{"compound": "V2O5", "space_group": "Pmm2", "method": "PBEsol", "volume per atom [A^3/atom]": 11, "observed": "V2O5 (Pmmn): volume = 12.65 Å³/atom (diffraction)"}
{"compound": "CeAlSn", "space_group": "I41md", "system": "-0.8% isotropic strain within the (001) plane", "method": "PBEsol", "total magnetic moment per atom [μ_B/atom]": 0.3}